{"compound": "Ba₂NbO(PO₄)₂F", "space_group": "P2₁, No. 4", "method": "DFT (r2SCAN)", "occupation n_2p per O atom": 5.0, "DOS-weighted average of E − E_VBM over occupied O 2p states [eV]": -2.35, "occupation n_2p per F atom": 5.7, "DOS-weighted average of E − E_VBM over occupied F 2p states [eV]": -2.72}
{"compound": "Ca₃Cu₄Si₄", "space_group": "Immm, No. 71", "method": "DFT (r2SCAN)", "density of states at the Fermi level [per eV per atom]": 0.45}
{"compound": "orthorhombic PrFeO₃", "method": "hybrid DFT (HSE06)", "remark": "4f moments left out", "maximum absolute site-projected moment within Fe spheres [μB]": 3.98, "lab value": "ordered moment 4.14 μB (for Fe, 8 K, neutron powder diffraction)"}
{"compound": "HfCuBi", "space_group": "Pmma, No. 51", "method": "r²SCAN+rVV10", "Cu quadrupolar coupling magnitude [MHz]": 27.9, "highest nuclear quadrupole resonance frequency of copper [MHz]": 16.1, "EFG Vzz (Bi) [×10²¹ V/m²]": 44.1, "η of the EFG at Bi": 0.78, "Bi quadrupolar coupling magnitude [MHz]": 450, "highest nuclear quadrupole resonance frequency of bismuth [MHz]": 71.2}
{"compound": "Y₂IrInC", "space_group": "P4/mmm, No. 123", "method": "DFT (r2SCAN)", "yttrium 4d density of states at the Fermi energy per eV per yttrium atom": 0.41, "iridium 5d density of states at the Fermi energy per eV per iridium atom": 0.52, "indium 5s density of states at the Fermi energy per eV per indium atom": 0.088, "indium 5p density of states at the Fermi energy per eV per indium atom": 0.43, "carbon 2p density of states at the Fermi energy per eV per carbon atom": 0.23}
{"compound": "La₂ScPd₃Sn₄", "space_group": "P4̄m2, No. 115", "method": "DFT (r2SCAN)", "Drude plasma energy ħΩ_p [eV]": 3.28, "rms electron group velocity at EF [×10⁵ m/s]": 4.87, "product of electrical resistivity ρ and carrier mean free path λ [×10⁻¹⁶ Ω m²]": 23.8, "ωp,min [eV]": 1.48, "maximum plasma frequency [eV]": 3.87, "resistivity–mean free path product along the best axis [×10⁻¹⁶ Ω m²]": 17.4}
{"compound": "Y2Pd4AlSi3", "space_group": "P-4m2", "method": "DFT (r2SCAN)", "ratio of absorption cross-section to particle volume for a small sphere suspended in water at wavelengths of 400 to 700 nm [μm²/μm³]": 26, "ratio of absorption cross-section to particle volume for a small sphere suspended in water at wavelengths of 700 to 1350 nm [μm²/μm³]": 6.8}
{"compound": "BaPtAs2", "space_group": "Cm", "method": "r²SCAN+rVV10", "colour parameter L*": 72, "a* coordinate in CIELAB color space": 0.00, "yellowness (b*)": 1, "C*ab": 1}